First-principles data

Formula, Symmetry, System, Method, Remark, Result, lab value
Zr3Ti5N8, F222, "C substituting for N (site 2 of 5), 1 in 16", r²SCAN, -, substitution energy 1.55 eV, -
tetragonal TiNiCo2Al10, #139, -, optB88-vdW, -, D(E) averaged from about 0.4 eV below to about 0.4 eV above E_F 0.415 states/eV per atom, -
chalcopyrite ZnSnN2, -, "As_N center, 1 in 16", SevenNet-l3i5 (machine-learned potential), -, substitution energy 1.32 eV, -
monoclinic ordered WSSe0.5Te0.5, #8, -, r2SCAN+D3(BJ), -, E_form -0.64 eV atom⁻¹, -
hexagonal MgZrAl, #189, "(10-10)-oriented surface, 20.4 Å film", mTASK, -, E_vac − E_F 3.53 eV, -
trigonal Ti4CuAl3, #156, "In_Al center (next to 9 Al and 3 Cu), 1 in 12", r²SCAN, -, substitution energy 0.70 eV, -
cubic Ta2NbRu, #225, "(110)-oriented surface, 6.8 Å film", HSE, -, calculated electronic band gap 0.00 eV, -
monoclinic HfSnPtSe6, #8, -, HSE06+D3, -, calculated minimum direct energy gap 1.790 eV, -
rhombohedral HfTa2NbC4, #160, "W_Hf center, 1 in 4", HSE, -, D(E) averaged from about 0.4 eV below to about 0.4 eV above E_F 0.255 states/eV per atom, -
MnAuO3, P21/m, "(100) surface, 8.9 Å film", r2SCAN+rVV10, not the ground state, E_vac − E_F 6.82 eV, -
monoclinic Ra2CdBi2, #15, "In_Cd center, 1 in 6", HSE, -, calculated widest DOS gap near the Fermi level E_F 0.416 eV; calculated energy gap between occupied and unoccupied states 0.000 eV, -
CoAu2AgIn, P3m1, "Al substituting for Co, 1 in 6", r²SCAN, -, D(E) averaged from about 0.4 eV below to about 0.4 eV above E_F 0.434 states/eV per atom; near-E_F spin polarization -27.98 %; maximum local spin moment 1.988 μB, -
hexagonal Sc6ZnBi2, #189, -, r²SCAN, -, D(E) averaged from about 0.4 eV below to about 0.4 eV above E_F 1.158 states/eV per atom, -
Y6GaSn2, P-62m, "(10-10) surface, 14.2 Å film", GGA-PBEsol, -, specific surface energy 1.15 J/m^2, -
tetragonal CaY2AlO, #123, -, SevenNet-0 (machine-learned potential), -, G_VRH 37.38 GPa; Young's modulus (Voigt–Reuss–Hill average) 97.59 GPa; second-order elastic constant C11 143.4 GPa; second-order elastic constant C12 69.45 GPa; second-order elastic constant C13 47.49 GPa; second-order elastic constant C33 139.2 GPa, -
orthorhombic Cs2PdTe2, #55, -, r²SCAN, -, θ_D^el 115.2 K, -
monoclinic Ag2SnSe3, #8, "v_Se^{0} center (next to 2 Ag and 2 Sn), 36-atom cell, from the pure elements", PET-MAD-S 1.6 (machine-learned potential), -, formation enthalpy 1.58 eV, -
monoclinic MnFe4PtNi2, #8, "(010)-oriented surface, 6.8 Å film", r²SCAN, -, D(E) averaged from about 0.2 eV below to about 0.2 eV above E_F 0.688 states/eV per atom; near-E_F spin polarization -60.53 %; maximum local spin moment 4.165 μB, -
orthorhombic GdSi, #62, "(010)-oriented surface, 7.7 Å film", r²SCAN, -, total magnetic moment per atom 3.77 μ_B/atom, -
Hf6ZrC3N4, C2/m, "neutral Hf vacancy (next to 6 C), 42-atom cell, from the pure elements", r²SCAN, -, formation enthalpy 8.27 eV, -
orthorhombic ordered MgSe0.125Te0.875, #25, -, r²SCAN, -, G_VRH 14.08 GPa; Young's modulus (Voigt–Reuss–Hill average) 37.67 GPa; Poisson's ratio (Voigt–Reuss–Hill average) 0.338; longitudinal wave speed c_L in a polycrystal 3.941 km/s; polycrystalline shear wave velocity 1.952 km/s; θ_D^el 203.9 K, -
monoclinic Ca2AuP, #8, -, GGA-PBEsol, doubtful: it relaxed to a cell whose proportions differ from the given one's by over 8%, V/N 25.9 Å3/atom, -
monoclinic HfNb2Si2C5, #8, "Ta_Nb center (site 2 of 2), 1 in 6", SCAN+rVV10, -, D(E) averaged from about 0.4 eV below to about 0.4 eV above E_F 0.298 states/eV per atom, -
Mg3N2, Ia-3, "Fe substituting for Mg, 1 in 24", DD-r2SCANH, -, calculated widest DOS gap near the Fermi level E_F 2.353 eV; calculated energy gap between occupied and unoccupied states 2.353 eV; total magnetic moment per cell 4 μB; maximum local spin moment 3.518 μB, undoped Mg3N2 (Ia-3): band gap = 2.8 eV
tetragonal Nb4NiAs, #124, -, r²SCAN, -, E_form -0.34 eV atom⁻¹, -
hexagonal SrNb6Sn6, #191, "v_Sn^{0} center (site 1 of 3), 26-atom cell, from the pure elements", r2SCAN-L, doubtful: it includes the strain energy of another functional's geometry, formation enthalpy 3.49 eV, -
BaZnGe, P63/mmc, "(11-20) surface, 4.4 Å film", HSE, doubtful: this k-mesh is coarse for a metal, ionisation energy 2.90 eV, -
tetragonal TiRu3Al2, #123, -, GGA-PBEsol, -, minimum optical phonon frequency ω_min at the Γ point (imaginary modes negative) 121.1 cm⁻¹, -
rhombohedral HfZrSnSe6, #146, "2D sheet, 2 layers", rVV10, doubtful: the gap is so narrow that the bands may be crossed or inverted, calculated electronic band gap 0.06 eV, -
CaCu2GeS4, I-42m, "Se substituting for S, 1 in 16", DFT-LDA, doubtful: it includes the strain energy of another functional's geometry, substitution energy 0.51 eV, -
ScRu2Ga2, P4/mbm, "(100) surface, 3.5 Å film", r2SCAN+SOC, -, D(E) averaged from about 0.2 eV below to about 0.2 eV above E_F 0.550 states/eV per atom, -
ThCoSb, F-43m, "neutral Sb vacancy, 48-atom cell", r²SCAN, -, average outward movement of the atoms coordinating the defect site 0.376 Å; maximum host-atom displacement 0.376 Å, -